DFT results

Calculations on the (110) facet of InBN2 in I-42d, tetragonal (6.3 Å thick film) with HSEsol yield an E_vac − E_CBM of 3.81 eV.
With DFT (r2SCAN), we obtain for TaW3Mo4 in P2/m, monoclinic an average DOS within approximately ±0.4 eV of the Fermi level of 0.457 states/eV per atom, an isotropic shear modulus μ (Hill approximation) of 133.3 GPa, a modulus of elasticity (Hill average) of 345.3 GPa, a ν_H of 0.295, a v_L (polycrystal) of 5.629 km/s and a shear sound speed (polycrystalline) of 3.033 km/s.
With HSE12s, we obtain for PtPdNi2Ge4 in Pm, monoclinic an average DOS within approximately ±0.4 eV of the Fermi level of 0.218 states/eV per atom.
With DFT (LDA), we obtain for In2Al5GaTe3SeS4 in Cm, monoclinic (remark: doubtful: it includes the strain energy of another functional's geometry) an In2Al5GaTe4S4–In2Al5GaSe4S4 mixing energy (Cm endmembers as reference) of 5.269 meV per atom.
With DFT (LDA), we obtain for BaCaLaNbO6 in Cm, monoclinic (remark: doubtful: it includes the strain energy of another functional's geometry) a Ba2LaNbO6–Ca2LaNbO6 mixing energy (C2/m endmembers as reference) of 13.30 meV per atom.
With DFT-PBEsol, we obtain for PbO2 in Pnma, orthorhombic a volume per atom of 13.4 Å³ per atom. Experiment gives PbO2 (P42/mnm) a volume of 13.88 Å³/atom (diffraction).
Calculations on Ru3Ir2Ni in P3m1, trigonal with DFT-PBEsol yield a min. optical phonon freq. at Γ (imag. as negative) of 71.03 1/cm.
Calculations on CaMg2Rh in Pnma, orthorhombic with DFT-PBEsol yield an E_form of -0.35 eV per atom.
Calculations on Hf2WIrO8 in Cmm2, orthorhombic with DFT (LDA) yield an average DOS within approximately ±0.4 eV of the Fermi level of 0.208 states/eV per atom.
Calculations on Y4N2STeSe in Cm, monoclinic with DFT-PBEsol yield a volume per atom of 22.4 Å³ per atom.
With r2SCAN+D3(BJ), we obtain for a nanosheet of NiO2 in P63mc, hexagonal (thickness of 4 layers) an ionisation energy of 8.48 eV.
Calculations on the (010) facet of SrFeO2Cl in C2/m, monoclinic (7.8 Å thick film) with HSE12s (remark: not the ground state; doubtful: it includes the strain energy of another functional's geometry) yield a γ_surf of 0.59 J/m2.
With DFT (r2SCAN), we obtain for a Ru dopant on a Rh site in TaRhNiCu in I-4m2, tetragonal (dopant: Ru, 20%) an average DOS within approximately ±0.4 eV of the Fermi level of 0.467 states/eV per atom.
With DFT (r2SCAN), we obtain for a F dopant on an O site (2-fold site) in Ba5Cr5O14 in P-3m1, trigonal (1 of 14 replaced) (remark: not the ground state) a cell parameter a of 5.749 Å, a c-axis lattice parameter of 12.13 Å, an average distance from the dopant site to its nearest neighbor of 1.841 Å and a change in cell volume per atom of 1.919 %.
With DFT (LDA), we obtain for a (100) slab of Sr2NiO3Cl (about 8 Å thick, with manganese in place of the outermost nickel) an E_vac − E_CBM of 3.91 eV.
Calculations on MgYPd4Sn2 in R-3m with DFT-PBEsol yield a B_0 of 121 GPa.
Calculations on the (111) facet of Mn3Ir in Pm-3m, cubic (6.2 Å thick film) with DFT-PBEsol (remark: doubtful: the cells may be in different spin or electronic states, so their differences needn't come from the stated change) yield a largest on-site spin moment of 1.760 μ_B.
With hybrid DFT (HSE06), we obtain for Li2ReO3 in R-3c an average DOS within approximately ±0.4 eV of the Fermi level of 0.003 states/eV per atom and a largest on-site spin moment of 1.828 μ_B.
Calculations on Mg3Ag3Sn in P63/m, hexagonal with MS1 yield an average DOS within approximately ±0.4 eV of the Fermi level of 0.287 states/eV per atom.
Calculations on the (100) surface of CaPd4In2 in P42/mnm (11.7 Å film) with hybrid DFT (HSE06) yield an average DOS within approximately ±0.2 eV of the Fermi level of 0.322 states/eV per atom.
With hybrid DFT (HSE06), we obtain for the (11-20) surface of InGa4AsSb4 in R3m (6.5 Å film) (remark: doubtful: it includes the strain energy of another functional's geometry) a γ_surf of 0.50 J/m2.
Calculations on a (110) slab of Ti2CO (slab thickness of about 8 Å) with DFT-PBEsol yield a computed bandgap of 0.00 eV.
Calculations on a nanosheet of ZrPtSSe3 in Pm, monoclinic (thickness of 2 layers) with r2SCAN+D3(BJ)-ATM yield a cleavage energy E_cl of 0.32 J/m2.
With BLYP, we obtain for an As dopant on an O site in B1 BaO (1 of 16 replaced) a total magnetic moment per cell of 1 μ_B and a largest on-site spin moment of 0.628 μ_B.